At the MACE-MPA-0 (machine-learned potential) level, BaMn₂Sn₂ in I4/mmm shows an average volume per atom of 26 Å³/atom.
At the r2SCAN+rVV10 level, ZrVS₃Se in P3m1 (using the ZrSnS₃Se cell parameters) shows a lowest zone-center optical phonon frequency (negative if imaginary) of -158.3 1/cm.
According to PET-OMat-S (machine-learned potential), Ti₄S₅Te₃ in P3m1 (remark: doubtful: it includes the strain energy of another functional's geometry) has a formation energy per atom of -1.0 eV/atom.
According to r²SCAN, Sr2Ca2Bi2S in I4/mmm (-4.5% uniaxial strain along [001]) has a strain-induced change in total energy of 20.23 meV per atom and a stress along the uniaxial loading direction (positive for tension) of -4.466 GPa.
At the HSE06 level, W₈Hg in I4/mmm shows a formation energy per atom of 0.3 eV/atom.
At the rVV10 level, dibismuth triselenide in C2/m (remark: doubtful: the gap is so narrow that the bands may be crossed or inverted) shows a calculated energy gap of 0.1 eV. In the lab, Bi2Se3 (quintuple-layer structure, R-3m) shows a band gap of 0.3 eV (ARPES).
At the WC level, MnRhPtIn in F-43m shows a net magnetic moment μ of 1.2 μB per atom.
According to r²SCAN, La2TiTe in R-3m (remark: not the ground state) has a net magnetic moment μ of 0.5 μB per atom.
At the HSE06 level, YMo₅ in P4/mmm (using the ScMo₅ cell parameters) shows a density of electronic states g(E) within roughly 0.2 eV on either side of the Fermi level of 0.562 states/eV per atom.
According to r2SCAN+D3(BJ), ZnN₆ in P2₁/c (+2% equibiaxial strain in (001)) has a lowest zone-center optical phonon frequency (negative if imaginary) of 28.95 1/cm.
At the LDA level, Al₄CS₂O₂ in Cmc2₁ (remark: doubtful: the cell and its end members may not have kept one structure) shows an alloy formation enthalpy from the Cmc21 parent compounds Al₄CO₄ and Al₄CS₄ of 111.8 meV per atom.
At the HSE06 level, AlBP₂ in P3m1 (uniaxial [112̄0] strain of +1%) shows a calculated lowest direct bandgap of 2.018 eV.